NbCo3Al2 (P4/mmm) / DFT (LDA) (remark: doubtful: it includes the strain energy of another functional's geometry) / formation energy -0.51 eV per atom
W3MoO12 (I4mm), at 6 GPa / DFT-r2SCAN (remark: doubtful) / electron effective mass 0.26 electron masses
K3Ba6SbP2O3 (C2/m, #12) / DFT-HSE06 / mean distance from the P site to its 12 nearest neighbours 3.708 Å
CrCo7 (P-6m2, #187) / PBEsol+DMFT / largest lasting moment of a d shell in the paramagnet 0.601 μB / largest instantaneous moment of a d shell 2.101 μB / mass enhancement of the quasiparticles 1.748
rubidium germanium chloride (R-3, #148) / M05 / computed smallest direct gap 5.746 eV; vs experiment: RbGeCl3 (P21/m): optical gap 3.9 eV (powder, UV-visible absorption edge)
AgIn2AsSe2 (I-4m2, #119) / optB88-vdW / volume 28.9 Å³ per atom
Cu3GaTe4 (I-42m) / PET-OMat-S (machine-learned potential) / shear modulus (Hill average) 8.57 GPa / Young's modulus (Hill average) 24.36 GPa / elastic constant C11 57.73 GPa / elastic constant C12 48.50 GPa / elastic constant C13 47.47 GPa / elastic constant C33 57.69 GPa
MgScIn6 (P4/mmm) / DFT-HSE06 / density of states within about 0.2 eV of the Fermi level 0.463 states/eV per atom